Simulation summary

| crystal | space group | lab value | method | remark | result |
|---|---|---|---|---|---|
| Cu<sub>2</sub>HgSiTe<sub>4</sub> | P-42m | - | r²SCAN+rVV10 | - | net magnetization 0.0 μB/atom |
| LuWSe<sub>2</sub>Br<sub>3</sub> | C2 | - | HSE06 | - | calculated bandgap energy 1.9 eV |
| Na2Sr(CO3)2 | R3 | - | r2SCAN | without LO-TO splitting | highest-frequency Γ mode without LO–TO splitting 1462 cm⁻¹ |
| ScNbSnB<sub>2</sub> | P3m1 | - | r2SCAN | - | formation energy per atom -0.7 eV/atom |
| HgCN<sub>2</sub> | P2<sub>1</sub>/c | - | r2SCAN | - | high-frequency dielectric constant ε<sub>∞</sub> 4.45 |
| NaBH<sub>3</sub> | C2/m | - | PBEsol | - | net magnetization 0.0 μB/atom |
| Mg<sub>6</sub>PtAl<sub>2</sub> | P-62m | - | r2SCAN | - | formation energy per atom -0.2 eV/atom |
| CsClO<sub>3</sub> | R3m | volume = 19.67 Å³/atom (298 K, diffraction) | r2SCAN | - | atomic volume 20 Å³/atom |